{"formula": "FeRu3", "sg": "Pmm2", "xc": "r²SCAN", "average volume per atom [Å³ per atom]": 13.1}
{"formula": "sodium magnesium manganese oxide Na₂MgMn₂O₆", "sg": "R3̄", "xc": "r2SCAN+U", "average volume per atom [Å³ per atom]": 10.9}
{"formula": "CaIr2Ge2", "sg": "I4/mmm", "xc": "r²SCAN", "average volume per atom [Å³ per atom]": 17.9}
{"formula": "calcium samarium antimonide Ca₃SmSb₃", "sg": "Cc", "xc": "r2SCAN+rVV10", "average volume per atom [Å³ per atom]": 29.9}
{"formula": "CaLaAgGa intermetallic", "sg": "F4̄3m", "xc": "r²SCAN", "average volume per atom [Å³ per atom]": 26.1}
{"formula": "C8H11N3O3S", "sg": "P-1", "xc": "r2SCAN+rVV10", "average volume per atom [Å³ per atom]": 9.6}
{"formula": "silver zirconium sulfide Ag₂ZrS₃", "sg": "C2/m", "xc": "r²SCAN", "average volume per atom [Å³ per atom]": 21.7}
{"formula": "Hf₄ZnPN₂", "sg": "P6̄m2", "xc": "r²SCAN", "average volume per atom [Å³ per atom]": 15.1}
{"formula": "Sc₂Ni₂Al intermetallic", "sg": "Immm", "xc": "r²SCAN", "average volume per atom [Å³ per atom]": 16.0}
{"formula": "β-sodium titanium(III) diphosphate", "xc": "r2SCAN+U", "average volume per atom [Å³ per atom]": 12.4}
{"formula": "K6CoSe4", "sg": "P63mc", "xc": "r2SCAN+rVV10", "average volume per atom [Å³ per atom]": 31.4}
{"formula": "lanthanum manganese platinum silicide La₂MnPt₄Si₃", "sg": "P4̄m2", "xc": "r²SCAN", "average volume per atom [Å³ per atom]": 18.6}
{"formula": "Cs₂PaTeI₅", "sg": "I4mm", "xc": "r2SCAN+rVV10", "average volume per atom [Å³ per atom]": 45.1}
{"formula": "Ca₃Cu₂Ga₄ intermetallic", "sg": "C2/m", "xc": "r²SCAN", "average volume per atom [Å³ per atom]": 20.8}
{"formula": "Sc₂MgZr₅ intermetallic", "sg": "Amm2", "xc": "r²SCAN", "average volume per atom [Å³ per atom]": 23.5}
{"formula": "LuHSe", "sg": "P6̄m2", "xc": "r²SCAN", "average volume per atom [Å³ per atom]": 15.5}
{"formula": "YCo2Ga3", "sg": "Cmcm", "xc": "r²SCAN", "average volume per atom [Å³ per atom]": 15.6}
{"formula": "Y₃Au₂In₉ intermetallic", "sg": "Immm", "xc": "r²SCAN", "average volume per atom [Å³ per atom]": 24.1}
{"formula": "Cu2AsTeSe2", "sg": "Cmc21", "xc": "r²SCAN", "average volume per atom [Å³ per atom]": 24.1}
{"formula": "Fr2KAmCl6", "sg": "Fm-3m", "xc": "r2SCAN+rVV10", "average volume per atom [Å³ per atom]": 35.5}
{"formula": "cerium plutonium oxide Ce₃Pu₂O₉", "sg": "I4̄m2", "xc": "r²SCAN", "average volume per atom [Å³ per atom]": 14.6}
{"formula": "calcium wolframate (CaWO₄)", "sg": "Cmc2₁", "xc": "r²SCAN", "average volume per atom [Å³ per atom]": 12.8, "expt.": "CaWO4 (I41/a): volume 13.02 Å³/atom (298 K, diffraction)"}
{"formula": "Ba2HgTeO6", "sg": "C2/m", "xc": "r²SCAN", "average volume per atom [Å³ per atom]": 15.3}
{"formula": "C₈H₂₄Cl₂CuN₄O₈", "sg": "P1̄", "xc": "r2SCAN+rVV10", "average volume per atom [Å³ per atom]": 8.4, "expt.": "volume 9.29 Å³/atom (297 K, diffraction)"}
{"formula": "Rb₃Hg₂Br₅Cl₂", "sg": "I4/mmm", "xc": "r2SCAN+rVV10", "average volume per atom [Å³ per atom]": 34.2}
{"formula": "Sr2CdUS5", "sg": "Cmc21", "xc": "r2SCAN+rVV10", "average volume per atom [Å³ per atom]": 24.5}
{"formula": "thulium antimonide Tm₅Sb₃", "sg": "P6₃/mcm", "xc": "r2SCAN+rVV10", "average volume per atom [Å³ per atom]": 25.6, "expt.": "Tm5Sb3 (Pnma): volume 26.37 Å³/atom (273 K, diffraction)"}
{"formula": "palladium(II) metaarsenate (PdAs₂O₆)", "sg": "Pmna", "xc": "r²SCAN", "average volume per atom [Å³ per atom]": 14.9}
{"formula": "sodium neptunium hafnium sulfide Na₃Np₂HfS₆", "sg": "C2/m", "xc": "r²SCAN", "average volume per atom [Å³ per atom]": 22.3}
{"formula": "SbAtBr2", "sg": "C2/m", "xc": "r2SCAN+rVV10", "average volume per atom [Å³ per atom]": 37.4}
{"formula": "AgP3O9", "sg": "C2221", "xc": "r²SCAN", "average volume per atom [Å³ per atom]": 12.2}
{"formula": "AgTeSe", "sg": "P1", "xc": "r2SCAN+rVV10", "average volume per atom [Å³ per atom]": 29.9}